Q: What does r²SCAN+SOC give for the (110) surface of ScZr4N5 in I4/m (5.1 Å film) (remark: doubtful)?
A: The work function is 2.32 eV.

Task: estimate the vdW-DF3-opt2 result for a (001)-oriented film of La₄GeSb (roughly 9 angstroms thick, using the ordered phase's crystallographic axes, outermost antimony atoms replaced by phosphorus).
Answer: work function 3.40 eV

Q: What does rVV10 give for a two-dimensional (2D) nanosheet of ordered MoSe₀.₅Te₁.₅ in Pm (2 layers thick) (remark: doubtful)?
A: The work function is 4.57 eV.

Q: What does DFT-r2SCAN give for the (001) surface of W2Cr in I4/mmm (13.7 Å film)?
A: The work function is 4.23 eV.

Task: estimate the r²SCAN+D3(BJ) result for the (010) surface plane of Sr₂AgGe₂ in C2/m (9.3 Å thick film).
Answer: work function 2.94 eV

Q: What does GAM give for the (110) surface plane of TaSe₄ in P4/mcc (16.7 Å thick film)?
A: The work function is 3.81 eV.

Q: What does optB88-vdW give for the (010) surface of Rb2TiF5 in Immm (12.6 Å film)?
A: The work function is 2.15 eV.

Q: What does DFT-PBEsol give for the (110) surface of Pd8Au2Te in C2/m (3.9 Å film)?
A: The work function is 5.02 eV.

Task: estimate the DFT-HSE06 result for a (100)-oriented film of CsK₂Au₂ (approximately 10 Å thick, indexed in the unit cell of the ordered structure) (remark: doubtful: this k-mesh is coarse for a metal).
Answer: work function 2.16 eV

Measurements on Ag (Fm-3m) find a work function of 4.3 eV (approximate).
Task: estimate the r²SCAN+SOC result for the (311) surface plane of 3C-Ag (12.2 Å thick film).
Answer: work function 4.14 eV

Q: What does optB88-vdW give for the (110) surface plane of Ni₄CuAl₅ in P4/mmm (8.2 Å thick film)?
A: The work function is 4.65 eV.

Q: What does DFT-r2SCAN give for the (001) surface plane of Sc₂SbS in Pnma (6.5 Å thick film)?
A: The work function is 2.21 eV.

Q: What does DFT-r2SCAN give for the (100) surface plane of Zr₂Co₂Sn in Cmmm (3.9 Å thick film)?
A: The work function is 3.80 eV.

Q: What does r²SCAN+SOC give for the (112̄0) surface plane of Ti₄InBiN₂ in P6̄m2 (6.4 Å thick film)?
A: The work function is 3.68 eV.

In experiments on Li (Im-3m), the work function is 2.93 eV.
Task: estimate the DFT-HSE06 result for the (0001) surface plane of Sm-type Li (5.0 Å thick film) (remark: doubtful).
Answer: work function 3.35 eV

Task: estimate the BLYP result for the (101) surface of MnFe4Ni5 in P4/m (8.9 Å film).
Answer: work function 3.53 eV

Q: What does r²SCAN+SOC give for the (110) surface plane of V₃Ru in Fm3̄m (10.4 Å thick film)?
A: The work function is 4.69 eV.

Q: What does DFT-PBEsol give for a (10-10) film of YPt2Sn (about 12 Å thick)?
A: The work function is 3.87 eV.

Q: What does DFT-HSE06 give for the (010) surface plane of AuSn₄Sb in C2/c (8.7 Å thick film)?
A: The work function is 4.64 eV.

Task: estimate the DFT-PBEsol result for a (111) film of TiRh3 (about 13 Å thick, with Ir for the outermost Rh).
Answer: work function 5.11 eV

Task: estimate the r²SCAN+rVV10 result for the (100) surface plane of Zr₄CoPt in I422 (6.5 Å thick film).
Answer: work function 3.05 eV

Task: estimate the r²SCAN+D3(BJ) result for a two-dimensional (2D) nanosheet of InSbSSe₂ in P3m1 (3 layers thick) (remark: doubtful).
Answer: work function 4.28 eV

Task: estimate the DFT-PBEsol result for the (001) surface plane of NpS₂ in P4/nmm (7.5 Å thick film).
Answer: work function 4.43 eV

Task: estimate the DFT-r2SCAN result for a (101̄1)-oriented film of MgAg₃Ga₃ (approximately 13 Å thick, indexed in the unit cell of the ordered structure).
Answer: work function 4.37 eV